Computed values

crystal	space group	method	volume [Å³ per atom]	experiment
GaCsOF2	Pbcm	r2SCAN meta-GGA	19.4	-
Sr3Zn2Sn2	Immm	r2SCAN meta-GGA	31.0	-
Pd16Hf5ScSi7	P4/mmm	r2SCAN meta-GGA	15.3	-
In15ZnAg16Se16S15At	P1	HSEsol	25.6	-
InSeO5H	P2_1/c	HSE06+D3	12.6	-
Ta8RbC4Se8	R3m	r2SCAN meta-GGA	21.5	-
SnSO4	Pnma	r2SCAN meta-GGA	14.9	volume = 13.87 Å³/atom (diffraction)
BeBaTe2	I4/mcm	r²SCAN+rVV10	29.2	-
BiLaSr4Te4	I4/m	r²SCAN+rVV10	37.0	-
Sr10As2Se7	P-1	r2SCAN meta-GGA	31.9	-
LiGaS2	I-42d	r²SCAN+rVV10	19.7	LiGaS2 (Pna21): volume = 19.90 Å³/atom (diffraction)
MoWSe2S2	P-6m2	r²SCAN+rVV10	19.6	-